According to GGA-PBE, SnZrCa$_2$O$_6$ (space group #123) (remark: without LO-TO splitting) has a highest zone-center phonon of 779 cm⁻¹.

According to PBE+D4, thallium gallium disulfide (space group #187) (remark: without LO-TO splitting) has a highest zone-center phonon of 349 cm⁻¹.

At the r²SCAN level, Cd3MgZn2O6 (space group P31m) (-0.5% uniaxial strain along [11-20]) (remark: without LO-TO splitting) shows a highest zone-center phonon of 559 cm⁻¹.

At the MACE-MPA-0 (machine-learned potential) level, Mg$_3$SeTe$_2$ (space group #164) (remark: without LO-TO splitting) shows a highest zone-center phonon of 267 cm⁻¹.

According to SevenNet-0 (machine-learned potential), Sn$_3$STe$_2$ (space group #164) (+1% uniaxial strain along [0001]) (remark: without LO-TO splitting) has a highest zone-center phonon of 185 cm⁻¹.

According to rigid-ion Morse (force field), Zn$_3$Mg$_2$O$_5$ (space group #160) (remark: without LO-TO splitting) has a highest zone-center phonon of 710 cm⁻¹.

At the PET-OMat-S (machine-learned potential) level, a sheet of SnSb2Te4 (-0.8% biaxial strain in its plane) (remark: without LO-TO splitting) shows a highest zone-center phonon of 165 cm⁻¹.

According to CHGNet 0.3.0 (machine-learned potential), La2TiRuO6 (space group P4/mmm) (remark: without LO-TO splitting) has a highest zone-center phonon of 660 cm⁻¹.

According to GGA-PBE, Sn$_3$Hf$_2$O$_{10}$ (space group #65) (remark: without LO-TO splitting) has a highest zone-center phonon of 731 cm⁻¹.

According to MACE-MPA-0+D3(BJ) (machine-learned potential), GaAlB2N4 (space group P-6m2) (remark: without LO-TO splitting) has a highest zone-center phonon of 1176 cm⁻¹.

According to GGA-PBE, HfB (space group Fm-3m) (on the lattice of HfC) (remark: without LO-TO splitting) has a highest zone-center phonon of 538 cm⁻¹.

At the GGA-PBE level, TiSi$_3$Ge$_4$ (space group #215) (remark: without LO-TO splitting) shows a highest zone-center phonon of 357 cm⁻¹.

According to GGA-PBEsol, HgZn$_2$SeTe$_2$ (space group #156) (remark: without LO-TO splitting) has a highest zone-center phonon of 192 cm⁻¹.

In the lab, TlCl (Pm-3m) shows a zone-centre TO phonon of 63 cm⁻¹ (infrared reflectivity oscillator fit). At the r²SCAN level, B1 thallium chloride (remark: without LO-TO splitting) shows a highest zone-center phonon of 75 cm⁻¹.

According to PET-OMAD-S (machine-learned potential), Ti$_3$TaSi$_2$Ge$_2$ (space group #47) (remark: without LO-TO splitting) has a highest zone-center phonon of 377 cm⁻¹.

At the LDA level, Bi$_3$Sb (space group #6) (remark: without LO-TO splitting) shows a highest zone-center phonon of 126 cm⁻¹.

At the PET-MAD-S 1.6 (machine-learned potential) level, TaSi$_3$C$_4$ (space group #156) (remark: without LO-TO splitting) shows a highest zone-center phonon of 857 cm⁻¹.

According to GGA-PBEsol, BiAlPAs (space group P3m1) (remark: without LO-TO splitting) has a highest zone-center phonon of 444 cm⁻¹.

At the optB88-vdW level, wurtzite MgTe (space group P63mc) (remark: without LO-TO splitting) shows a highest zone-center phonon of 260 cm⁻¹.

Measurements on SnO2 (P42/mnm) find a highest zone-centre phonon of 781 cm⁻¹ (Raman). At the GGA-PBE level, rutile tin dioxide (space group #136) (remark: without LO-TO splitting) shows a highest zone-center phonon of 681 cm⁻¹.

According to GGA-PBEsol, molybdenum diboride (space group #194) (remark: without LO-TO splitting) has a highest zone-center phonon of 928 cm⁻¹.

At the GGA-PBEsol level, AgTi$_2$ (space group #139) (+3% uniaxial strain along [110]) (remark: without LO-TO splitting) shows a highest zone-center phonon of 301 cm⁻¹.

At the GGA-PBE level, SnSiGe$_2$ (space group #25) (at 3 GPa) (remark: without LO-TO splitting) shows a highest zone-center phonon of 367 cm⁻¹.

According to LDA, a sheet of Cd2AsI (on the lattice of Cd2AsBr) (remark: without LO-TO splitting) has a highest zone-center phonon of 240 cm⁻¹.